Computed values

| Compound | Space group | System | expt. | Method | Remark | Result |
|---|---|---|---|---|---|---|
| SrAg2Si2 | I4/mmm | +3% biaxial strain in the (001) plane, other dimensions held | - | PET-MAD-S 1.6 (machine-learned potential) | - | lowest zone-center optical phonon frequency (negative if imaginary) 73.87 1/cm |
| HfSnSi2O8 | I-4m2, #119 | under biaxial strain of +3% in the (110) plane, other dimensions fixed | - | LDA | - | calculated E_g 1.61 eV |
| potassium nickel selenide (KNi2Se2) | I4/mmm, #139 | biaxially strained by -1% in the (001) plane | unstrained KNi2Se2 (I4/mmm): a = 3.909, c = 13.412 Å (300 K, diffraction) | PBEsol | - | lattice parameter a 3.834 angstrom; lattice parameter c 12.99 angstrom; ρ_calc 5.468 g/cm³; average nearest-neighbor distance 2.536 angstrom; shortest bond length from Ni to its first coordination sphere 2.342 angstrom; longest Ni–neighbour distance in the first coordination sphere 2.342 angstrom |
| cobalt nickel silicide (CoNiSi2) | P2_1, #4 | -2% uniaxial deformation along [100] | - | PET-OMAD-S (machine-learned potential) | - | volume 10.7 A^3/atom |
| W-Mn compound WMn | Cmmm, #65 | - | - | PBEsol | - | N(E) within ~0.2 eV of E_F 0.877 states/eV per atom; average electron speed at the Fermi level 4.474 10⁵ m/s; spin polarisation near the Fermi level 38.40 %; highest spin moment of any atom 1.442 μ_B |
| Rb | Im-3m | - | volume 88.56 Å³/atom (90 K, diffraction) | LDA | - | volume 79.1 A^3/atom |
| Sc4InBN6 | Cm | - | - | PBEsol | - | formation energy from the elements -1.22 eV per atom |
| Hf3ZrO8 | Amm2 | -0.75% biaxial strain in the (010) plane | - | PET-OMAD-S (machine-learned potential) | - | total energy per atom referenced to zero strain 1.111 meV atom⁻¹; average in-plane normal stress (+ tensile, − compressive) -2.245 GPa |
| CsIF2 | R-3m, #166 | - | - | PBEsol | - | hole conductivity effective mass (directional harmonic mean) 1.824 m0 |
| Cu2ZnSnS4 | I-42m | - | Cu2ZnSnS4 (I-4): volume 20.02 Å³/atom (293 K, diffraction) | LDA+U | - | volume 19.0 A^3/atom |
| lithium tantalum niobium oxide (Li2TaNbO6) | R3, #146 | pressurized to 8 GPa | - | PBEsol | - | static dielectric constant κ 35.3 |
| Au2PdIn | P4/mmm | - | - | PBEsol | - | N(E) within ~0.2 eV of E_F 0.423 states/eV per atom; average electron speed at the Fermi level 7.042 10⁵ m/s |
| Ba2Fe4P3Br3 | Amm2 | - | - | PBE | - | net magnetic moment μ 0.88 μB per atom |
| tungsten zirconium carbide (WZr4C5) | R-3m, #166 | - | - | PBE | - | formation energy from the elements -0.73 eV per atom |
| loellingite FeAs2 | - | - | - | PBEsol | - | calculated E_g^dir 0.455 eV |
| BaSrHfSnO6 | P4/nmm, #129 | - | - | PBE | - | calculated E_g 2.60 eV |
| HfZr2In | Fm-3m | - | - | PET-OMat-S (machine-learned potential) | - | formation energy from the elements -0.05 eV per atom |
| β-tridymite SiO2 | - | - | - | non-SCC DFTB (tight binding) | - | lowest zone-center optical phonon frequency (negative if imaginary) -104.7 1/cm |
| strontium copper indium oxide (Sr2Cu3InO7) | Pmmm, #47 | -1% uniaxial deformation along [001] | - | PBE | - | N(E) within ~0.4 eV of E_F 0.269 states/eV per atom; total energy per atom referenced to zero strain 0.517 meV atom⁻¹; axial stress under uniaxial loading (tensile positive) -1.383 GPa |
| cubic RbPbBr3 | Pm-3m, #221 | pressurized to 2 GPa | - | GW (G₀W₀@LDA) | - | calculated E_g 2.35 eV |
| Ti-Co-Ag-Al compound TiCoAgAl | P4mm, #99 | biaxially strained by -2.4% in the (001) plane | - | EAM (force field) | doubtful: it relaxed to a cell whose proportions differ from the given one's by over 8% | volume 15.5 A^3/atom |
| HfSiO4 | Pmmm, #47 | pressurized to 5 GPa | HfSiO4 (I41/amd) at ambient pressure: volume 10.73 Å³/atom (diffraction) | PBEsol | - | volume 10.1 A^3/atom |
| ordered Sn0.125Si0.875 | Pmm2, #25 | - | - | SevenNet-l3i5 (machine-learned potential) | - | volume 22.1 A^3/atom |
| lutetium gallium aluminum oxide (LuGa2AlO6) | R3, #146 | - | - | PBE | - | hole conductivity effective mass (directional harmonic mean) 1.955 m0 |